Q: What does DFT-PBEsol give for Ga2PSb (P3m1)?
A: The density is 5.018 g/cm³, the mean distance to the nearest neighbour is 2.435 Å, the lattice constant a is 4.069 Å, the lattice constant c is 6.742 Å and the mean distance from the Sb site to its 4 nearest neighbours is 2.587 Å.

Task: estimate the DFT-PBEsol result for Ba$_4$SeO$_3$ (Pm$\bar{3}$m, cubic).
Answer: density 5.522 g/cm³, mean distance to the nearest neighbour 2.940 Å, lattice constant a 5.881 Å, mean distance from O to its 6 nearest neighbours 2.940 Å and mean distance from Se to its 6 nearest neighbours 2.940 Å

Q: What does DFT (LDA) give for B$_2$NP (Cm, monoclinic) (-1.5% uniaxial strain along [010])?
A: The energy relative to the unstrained cell is 3.409 meV/atom and the uniaxial stress, positive in tension is -7.782 GPa.

Task: estimate the LDA (VWN) result for zinc blende indium(III) phosphide (-1% biaxial strain in the (110) plane).
Answer: calculated band gap 0.4 eV
Experimentally, unstrained InP (F-43m) has a band gap of 1.3 eV (300 K).

Task: estimate the PBE+SOC result for Ti2RuMo (P4/mmm).
Answer: density of states within about 0.2 eV of the Fermi level 0.793 states/eV per atom and mean Fermi velocity 4.798 10⁵ m/s

Task: estimate the DFT (LDA) result for KYSe$_2$ (R$\bar{3}$m, rhombohedral).
Answer: hole mass (harmonic mean over directions) 0.394 m_e

Task: estimate the DFT (LDA) result for tungsten diarsenide (WAs$_2$) (C2/m, monoclinic).
Answer: density of states within about 0.2 eV of the Fermi level 0.381 states/eV per atom

Q: What does DFT-PBEsol give for BN (F-43m)?
A: The mean lattice thermal conductivity at 300 K is 879.1 W/(m K) and the mean lattice thermal conductivity at 300 K with a single isotope of each element is 1853 W/(m K).
When BN (F-43m) is measured, the thermal conductivity is 6 W/(cm K) (cubic, 300 K).

Q: What does DFT-PBE give for B2 ScRu (Pm$\bar{3}$m, cubic) (-0.5% biaxial strain in the (001) plane)?
A: The volume is 17 Å³/atom.
In experiments on unstrained ScRu (Pm-3m), the volume is 16.43 Å³/atom (diffraction).

Task: estimate the DFT-PBE result for ScGaAl$_2$N$_4$ (P$\bar{4}$2m, tetragonal).
Answer: electron effective mass 0.29 m_e

Q: What does MACE-MPA-0 (machine-learned potential) give for TiRhCuAl (P4mm)?
A: The lowest optical phonon at the zone centre (negative if imaginary) is 111.0 cm⁻¹.

Task: estimate the DFT-PBEsol result for TaRuRhAl (P4mm, tetragonal).
Answer: lowest optical phonon at the zone centre (negative if imaginary) 128.1 cm⁻¹

Q: What does MACE-MPA-0 (machine-learned potential) give for body-centered cubic niobium metal (+1.5% biaxial strain in the (001) plane, other dimensions held)?
A: The energy relative to the unstrained cell is 8.603 meV/atom and the mean in-plane stress, positive in tension is 4.837 GPa.

Q: What does PET-OMAD-S (machine-learned potential) give for beryllium telluride (BeTe) (F$\bar{4}$3m, cubic) (at 6 GPa)?
A: The volume is 20 Å³/atom.

Task: estimate the DFT (LDA) result for BaCdO$_2$ (P4/mmm, tetragonal) (remark: doubtful).
Answer: density of states within about 0.4 eV of the Fermi level 0.121 states/eV per atom

Q: What does DFT-r2SCAN give for O3-NaScO$_2$ (-1% biaxial strain in the (0001) plane)?
A: The volume is 12 Å³/atom.
Experimentally, unstrained NaScO2 (R-3m) has a volume of 11.77 Å³/atom (diffraction).

Q: What does DFT-r2SCAN give for RuS2 (P42/mnm)?
A: The formation energy is -0.4 eV/atom.
Experimentally, RuS2 (cubic, Pa-3) has a formation enthalpy of -205.9 kJ/mol, or -0.7113 eV/atom (298 K).

Q: What does DFT (LDA) give for LiPdGa$_2$ (Fm$\bar{3}$m, cubic)?
A: The lowest optical phonon at the zone centre (negative if imaginary) is 150.8 cm⁻¹.

Task: estimate the DFT-PBEsol result for PdMg (P4/mmm, tetragonal).
Answer: elastic Debye temperature 327.2 K

Task: estimate the PET-MAD-S 1.6 (machine-learned potential) result for PbFCl-type lanthanum fluoride sulfide (+1.5% biaxial strain in the (001) plane).
Answer: energy relative to the unstrained cell 3.862 meV/atom and mean in-plane stress, positive in tension 2.091 GPa

Task: estimate the optB88-vdW result for LaMo2B2 (I4/mmm).
Answer: formation energy -0.1 eV/atom

Task: estimate the DFT-PBEsol result for delta′-NbN (P63/mmc) (at 12 GPa).
Answer: density of states within about 0.2 eV of the Fermi level 0.193 states/eV per atom, mean Fermi velocity 4.974 10⁵ m/s, Drude plasma energy (mean over directions) 3.619 eV, Drude plasma energy (in the basal plane) 3.381 eV, Drude plasma energy (along c) 4.055 eV and resistivity times mean free path, ρλ (mean over directions) 20.00 10⁻¹⁶ Ω m²
Measurements on NbN (Fm-3m) find a plasma energy of 7.17 eV (film, 295 K, Drude-Lorentz fit to published optical spectra), a plasma energy of 8.89 eV (film, Drude-Lorentz fit to a published dielectric function) and a plasma energy of 9.15 eV (film, Drude-Lorentz fit to a published dielectric function).

Task: estimate the GLLB-SC result for marcasite-type osmium diantimonide.
Answer: calculated smallest direct gap 0.969 eV

Task: estimate the DFT-PBEsol result for 3C-SiC (F-43m) (+1% uniaxial strain along [110]).
Answer: calculated smallest direct gap 4.360 eV
In the lab, unstrained SiC (3C, F-43m) shows a smallest direct gap of 6.0 eV (298 K).

Task: estimate the DFT-PBEsol result for ZrRu3 (Pm-3m).
Answer: volume 15 Å³/atom

Q: What does PBEsol+D3(BJ)+SOC give for ordered Cd$_{0.5}$Zn$_{0.5}$S (P$\bar{4}$m2, tetragonal) (at 0.5 GPa)?
A: The hole mass (harmonic mean over directions) is 0.347 m_e.

Task: estimate the PBEsol on HSE06 bands + spin-orbit coupling result for zinc telluride (ZnTe) (F$\bar{4}$3m, cubic) (at 2 GPa).
Answer: electron mobility at 300 K (mean over directions) 1540 cm²/(V s) and hole mobility at 300 K (mean over directions) 203.3 cm²/(V s)
In experiments on ZnTe (F-43m), the hole mobility is 0.01 m²/(V s) (300 K, p-type). In experiments on ZnTe (zincblende, F-43m) at ambient pressure, the electron mobility is 340 cm²/(V s) (300 K, intrinsic).

Task: estimate the PET-OMAD-S (machine-learned potential) result for Mg$_2$RhAu (P4/mmm, tetragonal).
Answer: shear modulus (Hill average) 35.00 GPa, Young's modulus (Hill average) 94.81 GPa, highest zone-centre vibration of the computed cell 329.5 cm⁻¹, Poisson's ratio (Hill average) 0.354, longitudinal speed of sound in a polycrystal 4.096 km/s and transverse speed of sound in a polycrystal 1.946 km/s

Task: estimate the EAM (force field) result for CoTi$_3$ (P4/mmm, tetragonal).
Answer: elastic constant C44 82.22 GPa, Poisson's ratio (Hill average) 0.375, longitudinal speed of sound in a polycrystal 5.502 km/s, transverse speed of sound in a polycrystal 2.457 km/s and elastic Debye temperature 327.6 K

Q: What does DFT-r2SCAN give for AuCu3-type YIn3 (Pm-3m) (-3% biaxial strain in the (001) plane)?
A: The resistivity times mean free path, ρλ (along c) is 13.86 10⁻¹⁶ Ω m², the energy relative to the unstrained cell is 19.47 meV/atom and the mean in-plane stress, positive in tension is -3.990 GPa.

Task: estimate the DFT (LDA) result for ordered Si$_{0.5}$Ge$_{0.25}$Sn$_{0.25}$ (P$\bar{4}$m2, tetragonal) (+2% biaxial strain in the (001) plane, other dimensions held).
Answer: energy relative to the unstrained cell 9.384 meV/atom and mean in-plane stress, positive in tension 3.078 GPa

Q: What does PET-MAD-S 1.6 (machine-learned potential) give for Nb$_2$AlC MAX phase?
A: The formation energy is -0.6 eV/atom.